DFT results

Calculations on BiPtSb (P213) with r²SCAN+rVV10 yield a net magnetic moment μ of 0.00 μB per atom.

In experiments on Pd5La (P6/mmm), the volume is 17.97 Å³/atom (diffraction). Calculations on Pd5La (P6/mmm) with r2SCAN yield an average volume per atom of 18.4 Å³ per atom.

Calculations on ZrHf4N4 (I4/m) with r2SCAN yield a γ (most stable face and termination, N-rich limit) of 1.68 J/m2 and a work function Φ for the most stable facet and termination at the N-rich limit of 2.58 eV.

Calculations on LiPbInO4 (Imma) with r²SCAN+rVV10 yield a calculated density of 6.96 g cm⁻³, a signed distance to the hull of all other phases (positive above) of 22 meV per atom and a cohesive energy of the solid of 4.26 eV/atom.